formula & symmetry & system & method & mean atomic volume [Å³ per atom] & lab value \\
\hline
Sn$_2$PbSe$_3$ & P$\bar{3}$m1 & - & r²SCAN & 28.0 & - \\
Ta$_2$Se$_5$ & Pmmn & -3% biaxial strain in the (001) plane & r2SCAN+D3(BJ) & 31.0 & - \\
Pt$_2$B & Pnnm & at 4 GPa & GGA-PBEsol & 12.7 & - \\
TiV$_4$C$_5$ & R$\bar{3}$m & at 6 GPa & r²SCAN & 9.0 & - \\
Ge2Sb2Se5 & P-3m1 & P-3m1 order with 29% unlike pairs & rev-vdW-DF2 & 25.1 & - \\
Au$_3$NiMn$_2$ & Cmmm & - & PET-OMat-S (machine-learned potential) & 15.6 & - \\
C$_{10}$H$_{10}$O$_2$S$_2$ & C2/c & +0.75% biaxial strain in the (010) plane & r2SCAN+rVV10 & 10.2 & unstrained C10H10O2S2 (C2/c): volume = 10.54 Å³/atom (153 K, diffraction) \\
LaGaPBi & C222$_1$ & - & GGA-PBEsol & 24.9 & - \\